{"compound": "MgBe2", "space_group": "P6/mmm", "method": "DFT-r2SCAN", "modulus of rigidity (G) [GPa]": 65, "E-modulus [GPa]": 151}
{"compound": "Hf3TiN4", "space_group": "R-3m", "method": "DFT-r2SCAN", "reflectance difference between polarizations at 633 nm [points]": 1, "average interband ε_2 from 800 to 2500 nm": 19.8, "average 700–1350 nm optical absorption per particle volume for a small spherical nanoparticle in water [μm² per μm³]": 0.94, "average 400–700 nm optical absorption per particle volume for a small spherical nanoparticle in water [μm² per μm³]": 61.4}
{"compound": "DyIrGe", "space_group": "Pnma", "method": "isotropic Eliashberg theory in r2SCAN", "isotropic Eliashberg T_c [K]": 0.1}
{"compound": "Si2TeS2", "space_group": "Cc", "method": "Boltzmann equation in r2SCAN+rVV10", "wave-like tunneling fraction of the lattice thermal conductivity at 300 K from the Boltzmann transport equation with r2SCAN [%]": 10.26, "ratio of maximum to minimum directional lattice thermal conductivity at 300 K from the Boltzmann transport equation with the r2SCAN functional": 1.37, "κ_lat along the lowest-conductivity axis (T = 300 K, BTE, r²SCAN) [W m-1 K-1]": 0.89, "mean phonon Γ/ω at 300 K (r2SCAN BTE) [%]": 2.63, "mean κ_lat at T = 300 K obtained by solving the phonon Boltzmann equation with r2SCAN force constants [W m-1 K-1]": 1.07}
{"compound": "Sr3CoSb2O9", "space_group": "C2/m", "method": "r2SCAN+U+rVV10", "total magnetic moment per atom [μB per atom]": 0.00}
{"compound": "Ti2PtGa", "space_group": "I4/mmm", "method": "DFT-r2SCAN", "mean atomic volume [Å³/atom]": 15.6}
{"compound": "Zn2As2O7", "space_group": "C2/m", "system": "(001) face", "method": "DFT-r2SCAN", "γ_surf [J m-2]": 0.61}
{"compound": "KPrSiSe4", "space_group": "P21", "method": "DFT-r2SCAN", "mean atomic volume [Å³/atom]": 29.5}
{"compound": "chalcopyrite MgGeP2", "method": "r2SCAN with spin-orbit coupling", "relative weight of the Rashba component in the r2SCAN conduction-band-edge spin texture [%]": 0.00, "proportion of conduction band edge spin polarization along one axis, r2SCAN meta-GGA [%]": 50, "r²SCAN-calculated overall uniaxial share of spin polarisation at the conduction band edge [%]": 50, "valley splitting Δ_v of the valence band edge at the r²SCAN level [meV]": 0.000}
{"compound": "pyrophanite (MnTiO3)", "method": "DFT-HSE06", "ω_max(Γ) in HSE06 without LO-TO splitting [cm-1]": 699, "dS/dΩ of the strongest Raman line with ω > 50 cm⁻¹ (HSE06) [10⁻⁹ per cm and steradian]": 1302.9, "HSE06 Raman efficiency summed over all non-longitudinal modes above 50 cm⁻¹ [10⁻⁹ per cm and steradian]": 2588.4, "area of the most intense Raman band as a percentage of the total spectral area (HSE06) [%]": 50, "position of the strongest Raman peak (HSE06) [cm-1]": 699, "lab value": "highest zone-centre phonon 684 cm⁻¹ (ilmenite, ceramic, 300 K, Raman spectroscopy)"}
{"compound": "Na2O", "space_group": "Fm-3m", "method": "DFT-r2SCAN", "bulk modulus B [GPa]": 53, "lab value": "bulk modulus 55.6 GPa (synchrotron powder X-ray diffraction in a diamond anvil cell)"}
{"compound": "LaMgAl3", "space_group": "I-4m2", "method": "isotropic Eliashberg theory in r2SCAN", "isotropic Eliashberg T_c [K]": 0.3}